{"compound": "Nb2AlSb3", "space_group": "P-4m2", "system": "neutral Sb interstitial, 24-atom cell", "method": "DFT-PBEsol", "density of states within about 0.4 eV of the Fermi energy [states/eV per atom]": 0.386}
{"compound": "Ag2CuAu3I8", "space_group": "C2", "method": "SevenNet-l3i5 (machine-learned potential)", "ΔEf [eV atom⁻¹]": -0.22}
{"compound": "MgPd2Ag6", "space_group": "C2/m", "method": "PET-MAD-S 1.6 (machine-learned potential)", "ΔEf [eV atom⁻¹]": -0.17}
{"compound": "fergusonite YNbO4", "space_group": "C2/c", "system": "Pb substituting for Y, 1 in 4", "method": "DFT (r2SCAN)", "substitution energy E_sub [eV]": 8.49}
{"compound": "MoReS3Se", "space_group": "Cm", "system": "neutral Mo-on-Re antisite (next to 6 S), 24-atom cell, from the pure elements", "method": "r2SCAN+D3(BJ)", "ΔEf [eV]": -1.81}
{"compound": "TaMoS3Se", "space_group": "Cm", "system": "isolated sheet, 2 layers", "method": "r2SCAN+D3(BJ)", "avg. NN distance rNN [Å]": 2.445, "thickness between the outermost atoms [Å]": 9.389, "mean layer spacing [Å]": 6.141}
{"compound": "MgPt5Ag2 (100)", "space_group": "I4/mmm", "system": "9.8 Å film", "method": "hybrid DFT (HSE06)", "density of states within about 0.2 eV of the Fermi energy [states/eV per atom]": 0.413}
{"compound": "Ga7AlN5P3", "space_group": "Pm", "system": "C substituting for N (site 1 of 5), 1 in 10", "method": "DFT (r2SCAN)", "unit cell dimension a [Å]": 5.698, "b-axis lattice constant [Å]": 3.349, "unit cell dimension c [Å]": 12.00, "average distance from the dopant site to its 4 nearest neighbors [Å]": 1.993, "relative change in mean atomic volume [%]": 0.046}
{"compound": "Ti5Ru4Al (101)", "space_group": "P4/mmm", "system": "12.0 Å film", "method": "vdW-DF3-opt2", "remark": "doubtful: it includes the strain energy of another functional's geometry", "γ_surf [J m-2]": 2.87}
{"compound": "Mg2Cu3Ga", "space_group": "P63/mmc", "method": "hybrid DFT (HSE06)", "calculated E_gap [eV]": 0.00}
{"compound": "Na2LaYTe2S2", "space_group": "P2/m", "method": "vdW-DF2", "Hill-averaged shear modulus GH [GPa]": 19.24, "polycrystalline Young's modulus (Hill) [GPa]": 47.66, "Poisson's ratio νH in the Hill approximation": 0.238, "longitudinal acoustic velocity (polycrystalline average) [km/s]": 3.770, "aggregate shear-wave velocity VS [km/s]": 2.209, "Debye characteristic temperature from elastic data [K]": 231.6}
{"compound": "Pt4S3Se5", "space_group": "Cm", "system": "isolated sheet, 1 layer", "method": "rVV10", "remark": "doubtful", "E_vac − E_CBM [eV]": 4.39}
{"compound": "A15 V3Si", "space_group": "Pm-3n", "system": "Ru substituting for V, 1 in 24", "method": "OFR2", "density of states within about 0.4 eV of the Fermi energy [states/eV per atom]": 1.115}
{"compound": "Zr6RuTe2", "space_group": "P31m", "system": "I_Te defect, 1 in 6", "method": "DFT (r2SCAN)", "unit cell dimension a [Å]": 7.882, "unit cell dimension c [Å]": 3.630, "average distance from the dopant site to its 9 nearest neighbors [Å]": 3.028, "relative change in mean atomic volume [%]": 0.103}
{"compound": "ZrV7C4S4", "space_group": "P-3m1", "system": "middle pair", "method": "r2SCAN+D3(BJ)-ATM", "density of states within about 0.4 eV of the Fermi energy [states/eV per atom]": 0.643, "defect–defect interaction energy (negative if attractive) [eV]": 0.331}
{"compound": "AuCu2Zn", "space_group": "P4/mmm", "method": "MS-B86bl", "density of states within about 0.4 eV of the Fermi energy [states/eV per atom]": 0.306}
{"compound": "Cd3HgSe2Te2", "space_group": "Cmm2", "system": "Bi_Se defect, 1 in 8", "method": "DFT-PBEsol", "calculated electronic gap between occupied and empty levels [eV]": 0.000}
{"compound": "Al4AsSb3", "space_group": "P3m1", "system": "Al_As^{0} defect, 72-atom cell", "method": "DFT (LDA)", "remark": "doubtful: the moment doesn't fit the electron count, so bands are partly filled on this k-mesh", "total spin magnetic moment of the cell [μB]": 0.964, "maximum atom-resolved spin moment [μB]": 0.056}
{"compound": "Na2CaSnBr6", "space_group": "R3", "system": "neutral H interstitial, 30-atom cell", "method": "DFT-PBEsol", "total spin magnetic moment of the cell [μB]": 1, "maximum atom-resolved spin moment [μB]": 0.261}
{"compound": "orthorhombic IrSi (110)", "system": "8.4 Å film", "measured": "IrSi (Pnma): work function 5.08 eV (photoemission in UHV)", "method": "r2SCAN+D3(BJ)", "E_vac − EF [eV]": 4.92}
{"compound": "Ce2Cu2In", "space_group": "P4/mbm", "method": "r2SCAN+D3(BJ)-ATM+SOC", "remark": "doubtful: the average over energy may be far from the value at the Fermi level itself, and can even change the other way", "density of states within about 0.4 eV of the Fermi energy [states/eV per atom]": 3.228}
{"compound": "CaCo2Si2N (100)", "space_group": "I4/mmm", "system": "5.5 Å film", "method": "DFT (r2SCAN)", "avg. NN distance rNN [Å]": 1.998, "film thickness measured between the outermost atomic centers [Å]": 3.851, "shortest nearest-neighbor distance [Å]": 1.688}
{"compound": "TiIrCuAl (110)", "space_group": "F-43m", "system": "4.3 Å film", "method": "PET-OMAD-S (machine-learned potential)", "γ_surf [J m-2]": 1.85}
{"compound": "HfZr3Ni6", "space_group": "Cm", "method": "PET-OMat-S (machine-learned potential)", "aggregate shear-wave velocity VS [km/s]": 2.167, "Debye characteristic temperature from elastic data [K]": 293.3}